Computed values

compound & symmetry & system & measured & theory & remark & volume [Å³ per atom] \\
\hline
Ag$_{2}$GeTe$_{3}$ & Cmc2$_{1}$, orthorhombic & - & - & CHGNet 0.3.0 (machine-learned potential) & doubtful: it relaxed to a cell whose proportions differ from the given one's by over 8% & 31.3 \\
HfTe & P4/nmm, tetragonal & under biaxial strain of +1.2% in the (001) plane & - & optPBE-vdW & - & 26.1 \\
AsTe$_{2}$ & C2/m, monoclinic & - & - & PET-OMat-S (machine-learned potential) & - & 30.1 \\
KNaPH & P3m1, trigonal & -1.5% [11$\bar{2}$0] uniaxial strain & - & PET-OMat-S (machine-learned potential) & - & 23.6 \\
chromium ditelluride (CrTe$_{2}$) & Pnnm, orthorhombic & - & - & PBEsol & not the ground state & 23.1 \\
ScAgAlSn & Pmmm, orthorhombic & - & - & HSE06 & - & 19.5 \\
Hf$_{3}$Ru$_{4}$Ge$_{4}$ & Immm, orthorhombic & - & - & r2SCAN & - & 16.2 \\
NaCaIrH$_{6}$ & P4/nmm, tetragonal & under biaxial strain of +1.6% in the (001) plane & - & MS-B86bl & - & 11.4 \\
Ta5Cr3 & P4/mmm & - & - & HISS & - & 15.5 \\
In5GaN3As3 & P3m1 & at 5 GPa & - & PBEsol & - & 16.1 \\
Mn2Ti3GaS8 & R-3m & - & - & PBEsol & not the ground state & 18.2 \\
Ta2CrRu & P4/mmm & - & - & r2SCAN & - & 15.1 \\
ZrNbN & P4/nmm, tetragonal & - & - & rSCAN & - & 14.4 \\
CuZn & Pmmn, orthorhombic & - & CuZn (Pm-3m): volume 12.77 Å³/atom (diffraction) & PBEsol & - & 12.4 \\
Rh$_{3}$IrAl$_{4}$ & P4/mmm, tetragonal & at a pressure of 5 GPa & - & TM & - & 12.9 \\
Hf$_{3}$CrSe$_{8}$ & P$\bar{3}$m1, trigonal & - & - & rev-vdW-DF2 & - & 23.5 \\
Co$_{3}$Al$_{2}$Si & P4/mmm, tetragonal & antiferromagnetic order between adjacent (100) planes & - & PBEsol & - & 11.0 \\
Ti$_{3}$Si$_{5}$C$_{8}$ & P3m1, trigonal & under biaxial strain of +1% in the (11$\bar{2}$0) plane & - & HSE06 & - & 11.4 \\
stannic selenide (SnSe$_{2}$) & R$\bar{3}$m, rhombohedral & - & SnSe2 (P-3m1): volume 25.73 Å³/atom (diffraction) & r²SCAN+D3(BJ) & - & 26.3 \\
MgHg$_{2}$Zn$_{2}$Se$_{5}$ & C222$_{1}$, orthorhombic & - & - & HSE06 & - & 26.2 \\
Mg2Hg2Se3Te & R3m & - & - & PBEsol & - & 28.9 \\
SrCaO2 & R-3m & +1% biaxial strain in the (0001) plane & - & r2SCAN & - & 15.8 \\
Sr3Sb2O8 & R-3m & +1% biaxial strain in the (0001) plane & - & r2SCAN & - & 16.1 \\
Sr$_{3}$Ca$_{3}$Si$_{10}$ & C2, monoclinic & - & - & PBEsol & - & 22.0 \\